Calculated properties

When ordered Ti₂In₀.₅Ga₂.₅ (P4/m, no. 83) is calculated with r²SCAN, the bare Drude plasma energy is 3.31 eV, the lowest principal unscreened plasma frequency is 2.77 eV, the lowest bulk plasmon energy is 15.44 eV, the solar absorptance of an opaque sample is 46 %, the T_lum (film thickness 10 nm) is 23 % and the bandwidth of hyperbolic dispersion is 0.00 eV. When Y₈Si₃Te₃S (R3̄m, no. 166) is calculated with r²SCAN+rVV10, the bare Drude plasma energy is 2.35 eV, the lowest principal unscreened plasma frequency is 2.00 eV, the lowest bulk plasmon energy is 15.18 eV, the solar absorptance of an opaque sample is 60 %, the T_lum (film thickness 10 nm) is 42 % and the bandwidth of hyperbolic dispersion is 0.00 eV. When YAu₂Ga (R3̄m, no. 166) is calculated with r²SCAN, the bare Drude plasma energy is 6.59 eV, the lowest principal unscreened plasma frequency is 5.42 eV, the lowest bulk plasmon energy is 12.68 eV, the localized surface plasmon resonance quality factor −ε1/ε2 at 633 nm is 1.5, the solar absorptance of an opaque sample is 28 % and the T_lum (film thickness 10 nm) is 47 %. When MgNi2In (P4/mmm) is calculated with r²SCAN, the bare Drude plasma energy is 6.03 eV, the lowest principal unscreened plasma frequency is 5.80 eV, the lowest bulk plasmon energy is 13.60 eV, the localized surface plasmon resonance quality factor −ε1/ε2 at 633 nm is 0.31, the solar absorptance of an opaque sample is 39 % and the T_lum (film thickness 10 nm) is 41 %. When Ca₄Cu₃Si (Pmm2, no. 25) is calculated with r²SCAN, the bare Drude plasma energy is 3.33 eV, the lowest principal unscreened plasma frequency is 2.01 eV, the lowest bulk plasmon energy is 10.89 eV, the localized surface plasmon resonance quality factor −ε1/ε2 at 633 nm is 0.41, the solar absorptance of an opaque sample is 43 % and the T_lum (film thickness 10 nm) is 42 %. We ran r²SCAN on Mg₄TiZn₅ (P4/mmm, no. 123) and found that its bare Drude plasma energy is 5.54 eV, its lowest principal unscreened plasma frequency is 4.94 eV, its lowest bulk plasmon energy is 12.82 eV, its localized surface plasmon resonance quality factor −ε1/ε2 at 633 nm is 0.52, its solar absorptance of an opaque sample is 24 % and its T_lum (film thickness 10 nm) is 14 %. When YMg₇ (P6̄m2, no. 187) is calculated with r²SCAN, the bare Drude plasma energy is 4.55 eV, the lowest principal unscreened plasma frequency is 4.29 eV, the lowest bulk plasmon energy is 11.01 eV, the localized surface plasmon resonance quality factor −ε1/ε2 at 633 nm is 1.6, the solar absorptance of an opaque sample is 22 % and the T_lum (film thickness 10 nm) is 30 %. When LaYRuCu (F4̄3m, no. 216) is calculated with r²SCAN, the bare Drude plasma energy is 4.68 eV, the lowest bulk plasmon energy is 11.31 eV, the localized surface plasmon resonance quality factor −ε1/ε2 at 633 nm is 0.05, the solar absorptance of an opaque sample is 42 %, the T_lum (film thickness 10 nm) is 26 % and the interband ε2 averaged over 800–2500 nm is 32. We ran r²SCAN+rVV10 on Sc₄HfSb₅ (Immm, no. 71) and found that its bare Drude plasma energy is 3.14 eV, its lowest principal unscreened plasma frequency is 2.62 eV, its lowest bulk plasmon energy is 16.22 eV, its solar absorptance of an opaque sample is 56 %, its T_lum (film thickness 10 nm) is 28 % and its bandwidth of hyperbolic dispersion is 0.00 eV. We ran r²SCAN on ZrCuAgAl (F4̄3m, no. 216) and found that its bare Drude plasma energy is 5.24 eV, its lowest bulk plasmon energy is 14.25 eV, its interband absorption edge is 0.50 eV, its localized surface plasmon resonance quality factor −ε1/ε2 at 633 nm is 0.03, its solar absorptance of an opaque sample is 49 % and its T_lum (film thickness 10 nm) is 35 %. We ran r²SCAN on orthorhombic NiSi (Pnma, no. 62) and found that its bare Drude plasma energy is 5.41 eV, its lowest principal unscreened plasma frequency is 4.96 eV, its lowest bulk plasmon energy is 20.93 eV, its solar absorptance of an opaque sample is 47 %, its T_lum (film thickness 10 nm) is 22 % and its bandwidth of hyperbolic dispersion is 0.00 eV. Experiment gives it a plasma energy of 3.8 eV (Drude fit to optical constants). We ran r²SCAN on Ti₄FePt₅ (P4/mmm, no. 123) and found that its bare Drude plasma energy is 4.77 eV, its lowest principal unscreened plasma frequency is 3.26 eV, its lowest bulk plasmon energy is 11.58 eV, its solar absorptance of an opaque sample is 42 %, its T_lum (film thickness 10 nm) is 26 % and its bandwidth of hyperbolic dispersion is 0.00 eV. We ran r²SCAN on NiPd3Zn12 (P4/mmm) and found that its bare Drude plasma energy is 8.29 eV, its lowest principal unscreened plasma frequency is 8.01 eV, its lowest bulk plasmon energy is 13.69 eV, its localized surface plasmon resonance quality factor −ε1/ε2 at 633 nm is 0.61, its solar absorptance of an opaque sample is 24 % and its T_lum (film thickness 10 nm) is 34 %. We ran r²SCAN on CoNiPd₂ (P4/mmm, no. 123) and found that its bare Drude plasma energy is 6.67 eV, its lowest principal unscreened plasma frequency is 6.32 eV, its localized surface plasmon resonance quality factor −ε1/ε2 at 633 nm is 0.74, its solar absorptance of an opaque sample is 28 %, its T_lum (film thickness 10 nm) is 21 % and its bandwidth of hyperbolic dispersion is 0.00 eV. When La₁₂Rh₆Sn (Im3̄, no. 204) is calculated with r²SCAN, the bare Drude plasma energy is 2.08 eV, the lowest bulk plasmon energy is 10.77 eV, the localized surface plasmon resonance quality factor −ε1/ε2 at 633 nm is 0.17, the solar absorptance of an opaque sample is 42 %, the T_lum (film thickness 10 nm) is 28 % and the interband ε2 averaged over 800–2500 nm is 41. We ran r²SCAN on Ti₂Zn₅Al (Pbam, no. 55) and found that its bare Drude plasma energy is 3.95 eV, its lowest principal unscreened plasma frequency is 3.76 eV, its lowest bulk plasmon energy is 14.49 eV, its solar absorptance of an opaque sample is 47 %, its T_lum (film thickness 10 nm) is 30 % and its bandwidth of hyperbolic dispersion is 0.00 eV. When Sr₂MgGa₃Sn₄ (P4̄m2, no. 115) is calculated with r²SCAN, the bare Drude plasma energy is 5.15 eV, the lowest principal unscreened plasma frequency is 1.72 eV, the lowest bulk plasmon energy is 12.13 eV, the solar absorptance of an opaque sample is 39 %, the T_lum (film thickness 10 nm) is 15 % and the bandwidth of hyperbolic dispersion is 0.39 eV. When Sc₄BBr₃Cl₂ (C2/m, no. 12) is calculated with r²SCAN, the bare Drude plasma energy is 1.99 eV, the lowest principal unscreened plasma frequency is 0.62 eV, the lowest bulk plasmon energy is 1.21 eV, the transparency window width above the plasmon energy is 0.04 eV, the solar absorptance of an opaque sample is 73 % and the T_lum (film thickness 10 nm) is 60 %. When YNi2Ga2 (I4/mmm) is calculated with r²SCAN, the bare Drude plasma energy is 4.94 eV, the lowest principal unscreened plasma frequency is 4.84 eV, the lowest bulk plasmon energy is 14.47 eV, the localized surface plasmon resonance quality factor −ε1/ε2 at 633 nm is 0.43, the solar absorptance of an opaque sample is 37 % and the T_lum (film thickness 10 nm) is 39 %. When Sr₂Cu₃ZnSb₄ (P4̄m2, no. 115) is calculated with r²SCAN, the bare Drude plasma energy is 4.62 eV, the lowest principal unscreened plasma frequency is 0.70 eV, the lowest bulk plasmon energy is 13.19 eV, the solar absorptance of an opaque sample is 49 %, the T_lum (film thickness 10 nm) is 27 % and the bandwidth of hyperbolic dispersion is 0.92 eV. When Mo₉NiSi₆ (I4̄2m, no. 121) is calculated with r²SCAN, the bare Drude plasma energy is 2.20 eV, the lowest principal unscreened plasma frequency is 1.99 eV, the lowest bulk plasmon energy is 22.74 eV, the localized surface plasmon resonance quality factor −ε1/ε2 at 633 nm is 0.10, the solar absorptance of an opaque sample is 38 % and the T_lum (film thickness 10 nm) is 19 %. We ran r²SCAN on Ca₄GaSi₃ (Pmm2, no. 25) and found that its bare Drude plasma energy is 2.44 eV, its lowest principal unscreened plasma frequency is 0.62 eV, its lowest bulk plasmon energy is 13.26 eV, its solar absorptance of an opaque sample is 59 %, its T_lum (film thickness 10 nm) is 34 % and its bandwidth of hyperbolic dispersion is 0.40 eV. We ran r²SCAN on BaLaRh₂N₂ (P4̄m2, no. 115) and found that its bare Drude plasma energy is 4.53 eV, its lowest principal unscreened plasma frequency is 1.28 eV, its lowest bulk plasmon energy is 11.46 eV, its solar absorptance of an opaque sample is 49 %, its T_lum (film thickness 10 nm) is 37 % and its bandwidth of hyperbolic dispersion is 0.90 eV. When CaRh₂GaSn (P4/nmm, no. 129) is calculated with r²SCAN, the bare Drude plasma energy is 3.83 eV, the lowest principal unscreened plasma frequency is 3.24 eV, the lowest bulk plasmon energy is 13.19 eV, the localized surface plasmon resonance quality factor −ε1/ε2 at 633 nm is 0.29, the solar absorptance of an opaque sample is 39 % and the T_lum (film thickness 10 nm) is 30 %.